First-principles data

1. Zr2MoAu (space group P4/mmm): r2SCAN (remark: without LO-TO splitting) top optical phonon 228 cm-1
2. ZnCd4S2Se3 (space group R3m, No. 160), +2% biaxial strain in the (0001) plane: Stillinger-Weber (force field) (remark: without LO-TO splitting) top optical phonon 390 cm-1
3. MgY2Li (space group P4mm, No. 99): PBEsol (remark: without LO-TO splitting) top optical phonon 309 cm-1
4. In2GeS (space group R-3m): HSE06 (remark: without LO-TO splitting) top optical phonon 168 cm-1
5. CsAuO2 (space group C2/m): PBEsol (remark: without LO-TO splitting) top optical phonon 566 cm-1
6. BiSBr (space group P2_1/m, No. 11), +1.6% biaxial strain in the (100) plane: rVV10 (remark: without LO-TO splitting) top optical phonon 245 cm-1; vs measured: BiSBr (Pnma): highest zone-centre phonon = 287 cm⁻¹ (at room temperature, by Raman spectroscopy, on crystals)
7. CdMg4O5 (space group I-4m2), +4.5% shear strain between [001] and [100]: r2SCAN (remark: without LO-TO splitting) top optical phonon 658 cm-1
8. Sr4SSe3 (space group P4/mmm): HSE06 (remark: without LO-TO splitting) top optical phonon 224 cm-1
9. W2P3 (space group P-6m2, No. 187): PBEsol (remark: without LO-TO splitting) top optical phonon 549 cm-1
10. CsRbLi2Se2 (space group P4mm, No. 99): r2SCAN (remark: without LO-TO splitting) top optical phonon 353 cm-1
11. Ba2P (space group I4/mmm), on the lattice of Ba2As: PBEsol (remark: without LO-TO splitting) top optical phonon 201 cm-1
12. Sc4Se3SCl4 (space group Fmm2, No. 42), +2% biaxial strain in the (001) plane, other dimensions held: HSE06+D3(BJ) (remark: without LO-TO splitting) top optical phonon 330 cm-1
13. NaLiGa2Te4 (space group I-4, No. 82): PBEsol (remark: without LO-TO splitting) top optical phonon 259 cm-1
14. PSe2S3F (space group P1, No. 1): PET-MAD-S 1.6+D3(BJ) (machine-learned potential) (remark: without LO-TO splitting) top optical phonon 765 cm-1
15. In2AlBP4 (space group Amm2): PBEsol (remark: without LO-TO splitting) top optical phonon 595 cm-1
16. Pb3SnS3Se (space group R3m): PET-MAD-S 1.6 (machine-learned potential) (remark: without LO-TO splitting) top optical phonon 238 cm-1
17. In4AsPBi2 (space group I-4): PBEsol (remark: without LO-TO splitting) top optical phonon 293 cm-1
18. InGa2Al2As5 (space group I-4m2, No. 119), -1.5% uniaxial strain along [110]: PBEsol (remark: without LO-TO splitting) top optical phonon 377 cm-1
19. AlB2-type NbB2 (space group P6/mmm): MACE-MPA-0 (machine-learned potential) (remark: without LO-TO splitting) top optical phonon 758 cm-1
20. CdHg3Te4 (space group I-42m, No. 121): BEEF-vdW (remark: without LO-TO splitting) top optical phonon 133 cm-1
21. Pb2MgSnSe4 (space group P2/m, No. 10), +2.25% uniaxial strain along [010], other dimensions held: CHGNet 0.3.0 (machine-learned potential) (remark: without LO-TO splitting) top optical phonon 151 cm-1
22. Sn2Ge3S2Te3 (space group Cm): r2SCAN (remark: without LO-TO splitting) top optical phonon 253 cm-1
23. NiPdAg2O4 (space group P2/m, No. 10), +1% biaxial strain in the (001) plane: PET-MAD-S 1.6 (machine-learned potential) (remark: without LO-TO splitting) top optical phonon 670 cm-1
24. NaAcSbH (space group P-6m2, No. 187): PBEsol (remark: without LO-TO splitting) top optical phonon 872 cm-1
25. L12 Pt3Ag (space group Pm-3m), +2.4% biaxial strain in the (001) plane, other dimensions held: EAM (force field) (remark: without LO-TO splitting) top optical phonon 170 cm-1
26. GaBi (space group Fm-3m, No. 225): r2SCAN (remark: without LO-TO splitting) top optical phonon 105 cm-1
27. GaBr2I (space group P-1, No. 2), at 8 GPa: PET-MAD-S 1.6+D3(BJ) (machine-learned potential) (remark: without LO-TO splitting) top optical phonon 333 cm-1
28. In2AlPSb2 (space group I-4m2, No. 119): MACE-MPA-0 (machine-learned potential) (remark: without LO-TO splitting) top optical phonon 302 cm-1
29. SrCa2As2 (space group P-3m1, No. 164), +2.4% biaxial strain in the (0001) plane: PBEsol (remark: without LO-TO splitting) top optical phonon 203 cm-1
30. Mg2LaHgP3 (space group P6_3/mmc, No. 194), +2.4% uniaxial strain along [11-20], other dimensions held: PBEsol (remark: doubtful: differences from other cells or methods may come from unequal k-meshes, smearings or other settings; without LO-TO splitting) top optical phonon 384 cm-1
31. Pd4Mg3Al (space group I4/mmm, No. 139): PBEsol (remark: without LO-TO splitting) top optical phonon 316 cm-1
32. BeO (space group Pm-3n, No. 223): r2SCAN (remark: without LO-TO splitting) top optical phonon 1025 cm-1; vs measured: BeO (bromellite, P63mc): highest zone-centre phonon = 1097 cm⁻¹ (Raman)